perovskite RbMnF3 [Pm-3m] was studied in HSE06+D3 (remark: in its own antiferromagnetic order), where its magnetic moment equals 0.0 μB/atom. Within PBE+U, spinel cadmium dichromium tetraoxide is found to have an ω_max(Γ) with LO-TO splitting of 646 cm^-1. Within BLYP, BeAl6O10 [P21/c] is found to have a calculated E_g (direct) of 5.30 eV. Within BEEF-vdW, B2 MgAg is found to have a C33 of 75.0 GPa, a C44 of 43.4 GPa and a C66 of 43.4 GPa. Measurements on it find a C44 of 48 GPa (B2, single crystal, 298 K). ceria (cerium(IV) oxide) [Fm3̄m, no. 225] was studied in HSEsol, where its optical dielectric constant equals 5.71. When CeO2 (Fm-3m) is measured, the electronic permittivity is 5.31 (fluorite). Ga2Sn2S5 [Pna21] was studied in revPBE+D3, where its E_f equals -0.7 eV/atom. Within DD-r2SCANH, monoclinic tetraboron carbide [Cm, no. 8] (structure from r2SCAN relaxation) is found to have a calculated E_gap of 4.1 eV. In experiments on B4C (R-3m), the band gap is 2.09 eV (boron carbide, exact stoichiometry not stated; later revised value). trigonal EuCd₂P₂ [P3̄m1, no. 164] was studied in DFT-HSE06, where its calculated E_gap equals 0.9 eV. In the lab, EuCd2P2 (P-3m1) shows a band gap of 1.23 eV (4 K, infrared transmission edge). Within DFT-PBE, CuF [F-43m] is found to have a V/N of 14 A^3/atom. Within r2SCAN-L, cadmium silicon diphosphide chalcopyrite is found to have an E_f of -0.3 eV/atom. In experiments on it, the formation enthalpy is -108.8 kJ/mol. hexagonal gallium(III) nitride was studied in HSE06+D3, where its bulk modulus K equals 209 GPa. Measurements on it find a bulk modulus of 195 GPa (wurtzite). CePO4 [P21/c] was studied in DFT-HSE06, where its calculated E_g (direct) equals 4.64 eV. Within DFT-PBEsol, hexagonal CsTi₃Bi₅ [P6/mmm, no. 191] is found to have a lattice parameter a of 5.735 Å and a lattice constant c of 9.437 Å. Within r2SCAN+rVV10, FeB-type zirconium monosilicide is found to have an E_f of -1.0 eV/atom. In the lab, it shows a formation enthalpy of -37 kcal/mol (FeB type, 298 K). ErVO4 [I41/amd] was studied in RPBE, where its V/N equals 14 A^3/atom. In the lab, ErVO4 (I41/amd) shows a volume of 13.17 Å³/atom (diffraction). tetragonal trizinc diarsenide [P4₂/nmc, no. 137] was studied in HSE06+D3, where its E_f equals -0.2 eV/atom. Measurements on Zn3As2 (P42/nmc) find a formation enthalpy of -136 kJ/mol.